{"formula": "copper(I) gallium oxide", "sg": "R3m, No. 160", "case": "-0.5% uniaxial strain along [1-100]", "measured": "unstrained CuGaO2 (delafossite): optical gap 3.6 eV (direct absorption edge)", "xc": "PBEsol", "computed band gap [eV]": 0.0}
{"formula": "K2CoPdF6", "sg": "P4/mmm, No. 123", "case": "on the lattice of K2CoNiF6", "xc": "WC", "largest spin moment on one atom [μB]": 2.483}
{"formula": "delafossite InAgO2", "sg": "R-3m, No. 166", "xc": "r2SCAN", "mean electron effective mass [m_e]": 0.31}
{"formula": "Ta3NbCo8", "sg": "R3m, No. 160", "case": "spins ferromagnetic", "xc": "RPBE", "remark": "doubtful: it includes the strain energy of another functional's geometry", "formation energy [eV/atom]": -0.2}
{"formula": "SiGe", "sg": "Imm2, No. 44", "xc": "MACE-MPA-0 (machine-learned potential)", "formation energy [eV/atom]": 0.0}
{"formula": "Gd4N2Se3", "sg": "Pnnm, No. 58", "xc": "PBE+U", "volume [Å³/atom]": 23}
{"formula": "TaSnSe4", "case": "2D sheet, +3% uniaxial strain along a shortest lattice vector, other dimensions held", "xc": "PBEsol", "work function [eV]": 5.3}
{"formula": "Sc2InN3", "sg": "C2/m", "case": "-1.5% uniaxial strain along [001]", "xc": "PBEsol", "lattice constant a [Å]": 16.64, "lattice constant b [Å]": 3.224, "lattice constant c [Å]": 5.477, "density [g/cm³]": 5.899, "mean distance to the nearest neighbour [Å]": 2.224, "shortest distance from In to its first shell of neighbours [Å]": 2.276}
{"formula": "Ta2O5", "sg": "Cmmm", "case": "+1% biaxial strain in the (100) plane", "xc": "PBE", "longest distance from O to its first shell of neighbours [Å]": 2.249, "strain normal to the (100) plane [%]": -0.679}
{"formula": "zirconium(IV) chloride", "sg": "P2/c, No. 13", "case": "at 8 GPa", "measured": "ZrCl4 (P2/c) at ambient pressure: volume 27.82 Å³/atom (diffraction)", "xc": "r2SCAN+D3(BJ)", "volume [Å³/atom]": 21}
{"formula": "LiC", "sg": "F-43m, No. 216", "xc": "WC", "remark": "doubtful: it includes the strain energy of another functional's geometry", "energy relative to the Immm structure [meV/atom]": 2516}
{"formula": "WMoS3Se", "sg": "P3m1", "xc": "r2SCAN+D3(BJ)", "computed smallest direct gap [eV]": 1.137}
{"formula": "WMoSe6", "sg": "Amm2, No. 38", "xc": "r2SCAN+rVV10", "density of states within about 0.2 eV of the Fermi level [states/eV per atom]": 0.457}
{"formula": "Ca2Sc2CAs2", "sg": "P-6m2, No. 187", "case": "+2.4% uniaxial strain along [0001]", "xc": "HSE06", "computed band gap [eV]": 0.0}
{"formula": "Sn3Ge3N8", "sg": "P-6, No. 174", "case": "+3% biaxial strain in the (0001) plane, other dimensions held", "xc": "PET-MAD-S 1.6 (machine-learned potential)", "energy relative to the unstrained cell [meV/atom]": 23.15, "mean in-plane stress, positive in tension [GPa]": 8.575}
{"formula": "SnS2", "case": "sheet", "xc": "HSEsol", "electron affinity [eV]": 4.2}
{"formula": "Al4PAs3", "sg": "Cc, No. 9", "xc": "PET-OMAD-S (machine-learned potential)", "formation energy [eV/atom]": -0.5}
{"formula": "dinickel silicide", "sg": "I4/mmm, No. 139", "case": "on the lattice of Pt2Si", "xc": "PBEsol", "net magnetic moment [μB/atom]": 0.0}
{"formula": "Co2NiSi6", "sg": "I4/mmm, No. 139", "case": "+2% biaxial strain in the (001) plane, other dimensions held", "xc": "PET-OMat-S (machine-learned potential)", "energy relative to the unstrained cell [meV/atom]": 9.126, "mean in-plane stress, positive in tension [GPa]": 5.427}
{"formula": "B2NP", "sg": "P-6m2", "xc": "PBEsol", "computed band gap [eV]": 0.4}
{"formula": "HfVN2", "sg": "P-6m2, No. 187", "xc": "vdW-DF-cx", "density of states within about 0.2 eV of the Fermi level [states/eV per atom]": 0.460, "mean Fermi velocity [10⁵ m/s]": 3.205}
{"formula": "TaNbC2", "sg": "P-6m2", "case": "at 5 GPa, started as P-6m2", "xc": "PBE", "density of states within about 0.2 eV of the Fermi level [states/eV per atom]": 0.440, "mean Fermi velocity [10⁵ m/s]": 6.005}
{"formula": "MnFe7B4", "sg": "Cmm2, No. 35", "xc": "PBEsol", "longest distance from Mn to its first shell of neighbours [Å]": 2.647}
{"formula": "YAl5N6", "sg": "C2/m, No. 12", "xc": "rev-vdW-DF2", "mean electron effective mass [m_e]": 0.38}
{"formula": "GeSiN2O", "sg": "Cc, No. 9", "case": "Cc order with 71% unlike pairs", "xc": "SevenNet-0+D3(BJ) (machine-learned potential)", "energy relative to the P21 order [meV/atom]": -1.634}
{"formula": "HfZr3O8", "sg": "P1, No. 1", "case": "+1.5% uniaxial strain along [001]", "xc": "PBE", "energy relative to the unstrained cell [meV/atom]": 1.684, "uniaxial stress, positive in tension [GPa]": 3.322}
{"formula": "CaAgP", "sg": "P-62m", "case": "+0.5% uniaxial strain along [0001]", "xc": "PBE", "mean transverse strain [%]": -0.132}
{"formula": "CoNiAl", "sg": "Cm", "case": "+1% biaxial strain in the (001) plane", "xc": "PET-OMat-S (machine-learned potential)", "volume [Å³/atom]": 12}
{"formula": "Ni3CuSn2", "sg": "P-6m2, No. 187", "xc": "LDA", "volume [Å³/atom]": 13}
{"formula": "Li2BiSbO6", "sg": "P4/m, No. 83", "xc": "HSEsol", "computed band gap [eV]": 0.9}
{"formula": "CuSnO2", "case": "2D sheet", "xc": "PBE+D3(BJ)+U", "remark": "doubtful", "density of states within about 0.2 eV of the Fermi level [states/eV per atom]": 0.243}
{"formula": "Ba2ZrTiO6", "sg": "Fm-3m, No. 225", "case": "started as R3m", "xc": "PBEsol", "density [g/cm³]": 6.246, "mean distance to the nearest neighbour [Å]": 2.174, "lattice constant a [Å]": 8.154, "shortest distance from Ti to another atom [Å]": 1.983}